Simulation summary

With GW (G0W0 from LDA), we obtain for AlTaO₄ (P-4m2) (at 3 GPa) a calculated minimum direct energy gap of 4.970 eV.
Calculations on wurtzite BeTe with DFT (PBEsol) (remark: without LO-TO splitting) yield a top zone-centre optical mode of 511 cm^-1. In the lab, BeTe (F-43m) shows a highest zone-centre phonon of 461 cm⁻¹ (film, Raman scattering).
With LAK, we obtain for InGa (Pm-3m) an electronic DOS in a window of about ±0.2 eV centered on the Fermi energy of 0.407 states/eV per atom.
With DFT (PBEsol), we obtain for L12 Pt₃Ga (+1.5% uniaxial strain along [111], other dimensions held) an electronic DOS in a window of about ±0.2 eV centered on the Fermi energy of 0.646 states/eV per atom, a ⟨vF⟩ of 3.479 10⁵ m/s, an energy difference ΔE with respect to the unstrained lattice of 3.902 meV per atom and a uniaxial stress σ (positive in tension) of 5.598 GPa.
Calculations on Ga₂SiO₅ (Pnma) with DFT-LDA yield an electron band mass of 0.34 mₑ.
With DFT (PBE), we obtain for KYIn₂P₂ (Pmm2) (at 3 GPa) a volume of 25.3 Å³ per atom.
With DFT-LDA, we obtain for In₃GaAl₂Sb₆ (Cm) (+2.4% uniaxial strain along [100]) a volume of 31.6 Å³ per atom.
Calculations on an isolated sheet of ZrSSe (+0.5% biaxial strain in its plane) with DFT (r2SCAN) yield a harmonic mean of the directional hole effective masses of 0.226 mₑ.
Calculations on BaPtSi₃ (I4mm) (-1.5% uniaxial strain along [001]) with DFT (r2SCAN) yield an electronic DOS in a window of about ±0.2 eV centered on the Fermi energy of 0.336 states/eV per atom, an energy difference ΔE with respect to the unstrained lattice of 2.054 meV per atom and a uniaxial stress σ (positive in tension) of -2.014 GPa.
With DFT (PBEsol), we obtain for 3C-SiC (F-43m) (-0.75% uniaxial strain along [110]) an electron band mass of 0.29 mₑ. In the lab, unstrained SiC (zincblende, F-43m) shows an electron mass of 0.31 m_e.
Calculations on Zn₃Se₂Te (P3m1) with DFT (PBEsol) yield a crystallographic density Dx of 5.502 g/cc, a ⟨dNN⟩ of 2.471 Å, a cell parameter a of 4.083 Å, a length of lattice vector c of 20.14 Å and a mean Zn-site bond distance (CN = 4) of 2.508 Å.
Calculations on WRuN (P4/nmm) (-1.2% uniaxial strain along [100]) with DFT (r2SCAN) yield an electronic DOS in a window of about ±0.2 eV centered on the Fermi energy of 0.680 states/eV per atom, an energy difference ΔE with respect to the unstrained lattice of 2.681 meV per atom and a uniaxial stress σ (positive in tension) of -6.334 GPa.